Calculated properties

The (100) surface of Sr2HfS4 (space group Pbam) (18.2 Å film) was studied in HSE12s+SOC, where its ionization potential (IP) equals 5.79 eV.
A 2D sheet of GeP (germanium monophosphide) was studied in DFT-r2SCAN, where its ionization potential (IP) equals 6.00 eV.
Within WC, a slab model of the (100) surface of MgBiS2Br (≈13-Å-thick layer with the outermost Bi substituted by La, indices in the ordered crystal's lattice basis) is found to have an ionization potential (IP) of 3.53 eV.
Within DFT-PBEsol, the (010) face of monoclinic HfZrO4 (hafnium zirconate) (space group #7) (15.1 Å thick film) is found to have an ionization potential (IP) of 7.10 eV.
an orthorhombic KLiCu2Cl4(010) slab (space group #23) (11.0 Å thick film) was studied in DFT-HSE06, where its ionization potential (IP) equals 6.72 eV.
The (010) surface of In2Al3PAs4 (space group Cm) (6.1 Å film) was studied in DFT-r2SCAN, where its ionization potential (IP) equals 5.46 eV.
a tetragonal In4GaNAs4(100) slab (space group #82) (18.2 Å thick film) was studied in DFT (LDA), where its ionization potential (IP) equals 4.99 eV.
Within mBEEF, a 2D sheet of Zr4SnSe10 is found to have an ionization potential (IP) of 6.36 eV.
Within HSE06@PBE, a hexagonal MgPbSSe(11-20) slab (space group #187) (3.9 Å thick film) is found to have an ionization potential (IP) of 5.88 eV.
Within r²SCAN-L, the (111) surface of ceria (CeO2) (space group Fm-3m) (9.3 Å film) is found to have an ionization potential (IP) of 6.26 eV. In experiments on CeO2 (Fm-3m), the ionisation energy is 7.7 eV (film, (111) face, photoelectron spectroscopy).
an orthorhombic CaNi2O5(100) slab (space group #59) (8.9 Å thick film) was studied in r²SCAN+rVV10, where its ionization potential (IP) equals 4.52 eV.
a trigonal HgZn3S4(11-20) slab (space group #156) (5.8 Å thick film) was studied in DFT-PBEsol, where its ionization potential (IP) equals 6.08 eV.
Within DFT (LDA), S-site Cl in a sheet of SrS2O6 (strontium dithionate) (25% Cl doping) (remark: doubtful) is found to have an ionization potential (IP) of 6.40 eV.
Within DFT-PBEsol, the (10-11) surface of SrAg2Te2 (space group P-3m1) (7.1 Å film) is found to have an ionization potential (IP) of 4.46 eV.
a trigonal Al4P2AsSb(11-20) slab (space group #156) (4.0 Å thick film) was studied in r²SCAN+rVV10, where its ionization potential (IP) equals 5.85 eV.
Within DFT-PBEsol, the (001) surface of NbGaF6 (space group Fm-3m) (13.4 Å film) is found to have an ionization potential (IP) of 7.32 eV.
a tetragonal CdHg4Se4Te(100) slab (space group #119) (6.6 Å thick film) was studied in DFT-HSE06, where its ionization potential (IP) equals 5.51 eV.
Within DFT-r2SCAN, a monoclinic Ba2SrWO6(010) slab (space group #12) (12.0 Å thick film) is found to have an ionization potential (IP) of 5.04 eV.
Within mBEEF, a monoclinic InAl3As3Sb(010) slab (space group #8) (8.3 Å thick film) is found to have an ionization potential (IP) of 5.62 eV.
a monoclinic Rb2TiBr4I2(010) slab (space group #12) (11.2 Å thick film) was studied in DFT-PBEsol, where its ionization potential (IP) equals 6.02 eV.
The (010) face of monoclinic ZnWO4 (zinc tungsten oxide) (space group #14) (4.7 Å thick film) was studied in DFT-r2SCAN, where its ionization potential (IP) equals 7.51 eV.
Within DFT-HSE06, a sheet of HfZr3S8 is found to have an ionization potential (IP) of 7.08 eV.
a monoclinic CsPdBr3(110) slab (space group #15) (19.0 Å thick film) was studied in N12, where its ionization potential (IP) equals 4.88 eV.
Within r²SCAN+D3(BJ), a cubic K2YO6I(110) slab (space group #225) (8.7 Å thick film) is found to have an ionization potential (IP) of 5.66 eV.